First-principles data

AMSET (on r2SCAN's bands) run on KSbSe2 [P-1, No. 2] finished: electron mobility in the photodiode = 11.6 cm2/V·s, mobility μ_p of holes in the photodiode material = 0.9 cm2/V·s
r2SCAN run on SrCa2(PO4)2 [R-3m, No. 166] finished: shear modulus G = 46 GPa, Young modulus = 120 GPa
r2SCAN run on Zr6Co16Ge7 [Fm-3m, No. 225] finished: atomic volume = 13.4 A^3/atom
r2SCAN+U run on tetragonal SrTiO3, temperature: 300 finished: lattice thermal conductivity along the most conductive direction at 300 K (BTE, r2SCAN+U) = 6.11 W m⁻¹ K⁻¹, κ_l,avg (300 K, isotopically pure, BTE, r²SCAN+U) = 5.92 W m⁻¹ K⁻¹, relative weight of four-phonon processes in the scattering of heat-conducting phonons at 300 K (r2SCAN+U Boltzmann transport) = 18.3 %, MFP above which phonons contribute half of κ_L at 300 K from the Boltzmann transport equation with r²SCAN+U = 2.1 nm, κ_L along a at 300 K (BTE, r2SCAN+U) = 5.80 W m⁻¹ K⁻¹, lattice thermal conductivity along the b axis at 300 K (BTE, r2SCAN+U) = 5.80 W m⁻¹ K⁻¹; vs measured: SrTiO3 (cubic, Pm-3m): thermal conductivity = 12 W/(m K)
r2SCAN+rVV10 run on ZnAl2GeN4 [Pmn21, No. 31] finished: K_0 = 202 GPa
HSE06+D3 run on AgCd2AlTe4 [I-42m, No. 121] finished: atomic volume = 31.3 A^3/atom
r2SCAN run on tetragonal tungsten bronze Ba3Nb5O15 finished: enthalpy of formation = -3.12 eV per atom
HSE06 run on X1-La2SiO5 finished: enthalpy of formation = -3.46 eV per atom
phonons alone in r2SCAN, at 300 K run on La4Mg3Rh2 [P2/m, No. 10] finished: electron mean free path λ at 300 K (r2SCAN, with any SOC correction) = 3.0 nm, ρ_ph(300 K) = 91.24 μΩ cm
r2SCAN, from the optical spectrum run on Y5Ge6 [Cmmm, No. 65] finished: free-carrier plasma frequency ω_p = 3.26 eV
r2SCAN+rVV10, quasi-harmonic to first order run on SnSe3 [P21/m, No. 11] finished: constant-volume thermal pressure coefficient at 300 K from the r2SCAN functional = 1.45 MPa/K, r2SCAN-calculated mean Grüneisen constant at 300 K = 0.98, mean linear thermal expansion coefficient at 300 K from r2SCAN = 22.5 ppm/K
r2SCAN run on Ce5N4F [C2/m, No. 12] finished: enthalpy of formation = -1.95 eV per atom
HSE06 run on Y3GaO6 [Cmc21, No. 36] finished: calculated E_g (direct) = 5.57 eV, calculated E_g^SOC = 5.45 eV; vs measured: band gap = 5.49 eV (powder, UV-visible absorption)
DD-r2SCANH with spin-orbit coupling run on Ca2ScSbO6 [P21/c] finished: DD-r2SCANH minimum direct gap minus fundamental gap = 0.19 eV
r2SCAN run on Cu2MgSiSeS3 [Pmn21] finished: K_0 = 76 GPa
Boltzmann equation in r2SCAN+rVV10 run on HfAsTe [Immm, No. 71] finished: fraction of the phonon thermal conductivity carried by interband tunneling at 300 K (r2SCAN BTE) = 0.54 %, ⟨Γ/ω⟩ (phonon BTE, r2SCAN, 300 K) = 0.31 %